Simulation summary

| formula | space group | case | theory | remark | result | observed |
|---|---|---|---|---|---|---|
| Mg1 Pb1 S2(11-20) surface | R-3m | 7.8 Å thick | GGA-PBEsol | - | γ$_{surf}$ 0.51 J m⁻² | - |
| Cu2 Mn1 Rb2 Te4 | - | (110) film, around 8 Å in thickness, indices relative to the ordered structure's axes | SOGGA | doubtful | mean density of states in a window of roughly ±0.2 eV centred on E$_F$ 0.251 states/eV per atom; spin polarisation near the Fermi level 64.73 % | - |
| Au4 Cu4 In1 | I4/m | - | HISS | - | calculated band gap 0.00 eV | - |
| PtV2Se6 | C2/m | sheet, 1 layer | PBEsol+DMFT | - | maximum dynamically screened moment of a d shell in the paramagnetic state 0.870 Bohr magnetons; highest instantaneous on-site magnetic moment of the d electrons 1.987 Bohr magnetons; mass enhancement m*/m 1.905 | - |
| Ba2Pt6GeAs | R-3m | - | GGA-PBEsol | - | minimum optical phonon frequency ω$_{min}$ at the Γ point (imaginary modes negative) 42.23 cm^-1 | - |
| C1 Ge2 Si5 | Cm | - | HSE | doubtful | calculated band gap 0.21 eV | - |
| cubic antiperovskite Ca$_3$GeO | Pm-3m | Cl$_{O}$ center, site fraction 1/8 | HSE | - | calculated widest DOS gap near the Fermi level E$_F$ 0.267 eV; cell spin magnetic moment 1.001 Bohr magnetons; largest atomic spin magnetic moment 0.014 Bohr magnetons | undoped Ca3GeO (Imma): band gap = 0.8 eV (powder, diffuse reflectance) |
| As1 Ba1 Tl1(11-20) surface | P3m1 | 9.2 Å thick | r2SCAN+D4 | - | electron affinity χ 2.60 eV | - |
| FeGe3 | P-1 | - | GGA-PBEsol | - | bulk elastic modulus 112 GPa | - |
| Mg1 Pt2 Zr2 | P4/mbm | neutral V$_{Zr}$ center, 30-atom host supercell | HSE12 | - | mean density of states in a window of roughly ±0.4 eV centred on E$_F$ 0.530 states/eV per atom | - |
| Ag1 Se4 Zr2 | I4$_1$/amd | Sb$_{Ag}$ center, site fraction 1/4 | MS-PBEl | - | mean density of states in a window of roughly ±0.4 eV centred on E$_F$ 0.556 states/eV per atom | - |
| Co5 Ti3 | Pbam | neutral V$_{Ti}$ center (10-fold site), 32-atom host supercell | r²SCAN | doubtful: two programs disagree under PBEsol | cell spin magnetic moment 17.75 Bohr magnetons | - |
| Magnéli phase Ti$_6$O$_{11}$ | - | - | r2SCAN+D3(BJ)-ATM | doubtful: it includes the strain energy of another functional's geometry | E$_{form}$ -3.32 eV/atom | formation enthalpy = -5248.1 kJ/mol (298 K) |
| ordered SnS$_{0.5}$Se$_{0.5}$ | R3m | neutral V$_{Sn}$ center (next to 3 S), 28-atom supercell, referenced to the pure elements | PET-MAD-S 1.6 (machine-learned potential) | doubtful: it includes the strain energy of another functional's geometry | formation energy 0.65 eV | - |
| In1 Si1 Te3 | P-31m | - | HSE06+D3 | - | volume per atom 31.4 Å³ per atom | - |
| Fe4 Sc1 Si2(001) surface | P4$_2$/mnm | 3.7 Å thick | r²SCAN | doubtful: it includes the strain energy of another functional's geometry | γ$_{surf}$ 2.09 J m⁻² | - |
| Cd1 Hg1 Te3 Zn1 | P3m1 | Cu$_{Cd}$ center (site 2 of 2), site fraction 1/8 | r2SCAN+D3(BJ) | - | calculated widest DOS gap near the Fermi level E$_F$ 0.465 eV; calculated electronic gap between occupied and empty levels 0.000 eV | - |
| Al4 Ga3 Sr2 Zn1 | P-4m2 | Hg$_{Ga}$ center (4-fold site), site fraction 1/12 | optB88-vdW | doubtful: it includes the strain energy of another functional's geometry | substitutional energy 0.35 eV | - |
| ordered Cd$_{0.5}$Hg$_{0.5}$Se$_{0.25}$Te$_{0.75}$ | P-4m2 | Al$_{Hg}$ center, dopant: Al, 25% | GGA-PBEsol | - | calculated electronic gap between occupied and empty levels 0.000 eV | - |
| Ag1 Co4 Ni3 | P2/m | - | r²SCAN | - | mean density of states in a window of roughly ±0.4 eV centred on E$_F$ 0.895 states/eV per atom; spin polarisation near the Fermi level -69.87 %; largest atomic spin magnetic moment 2.034 Bohr magnetons | - |
| Nb1 S4 Te2 W2 | Cm | - | HSE | - | calculated band gap 0.00 eV | - |
| Ni2 Sn1 Y2(010) surface | Immm | 8.3 Å thick | GGA-PBEsol | - | mean density of states in a window of roughly ±0.2 eV centred on E$_F$ 0.833 states/eV per atom | - |
| ordered In$_{0.75}$Al$_{0.25}$Sb(11-20) surface | P3m1 | 6.8 Å thick | HSE | - | calculated min. direct gap 1.169 eV | - |
| Ge2 Sc1(100) surface | Cmcm | 3.9 Å thick | GGA-PBEsol | - | γ$_{surf}$ 1.49 J m⁻² | - |